Formula, Space group, measured, Method, Remark, Result
molybdite (MoO3), -, "highest zone-centre phonon 996 cm⁻¹ (298 K, b_u Mo-O stretch, infrared)", optB88-vdW, without LO-TO splitting, highest phonon wavenumber at q = 0 (without LO–TO splitting) 1012 cm⁻¹
Ta2Ba3Se9, P21/c, "volume 28.37 Å³/atom (273 K, diffraction)", RPBE, it relaxed far from the starting structure, mean atomic volume 33 Å^3/atom
Ta3Ba4LiO12, P63mc, -, DFT-PBEsol, -, ΔEf -3.1 eV/atom
Hg3Tl2Se4, C2/c, optical gap 1.57 eV (at an unstated temperature), OFR2, -, computed E_gap 1.1 eV